Calculated properties

- cubic lithium copper sulfide (LiCuS) in F$\bar{4}$3m, at 4 GPa: HSE06 hybrid DFT computed minimum direct band gap 2.574 eV
- monoclinic lanthanum bismuth aluminum oxide (LaBi$_{5}$Al$_{2}$O$_{12}$) in Cm: SevenNet-0 (machine-learned potential) (remark: without LO-TO splitting) ω$_{max}$(Γ) 714 1/cm
- CuPt-ordered InGaP$_{2}$ in R3m, at 3 GPa: GFN1-xTB (tight binding) (remark: without LO-TO splitting) ω$_{max}$(Γ) 366 1/cm [experiment: InGaP2 (alloy, F-43m) at ambient pressure: highest zone-centre phonon 372 cm⁻¹ (infrared transmission)]
- RuFeTe4 in P2/m, +1% uniaxial strain along [010]: DFT-LDA volume 21.1 A^3/atom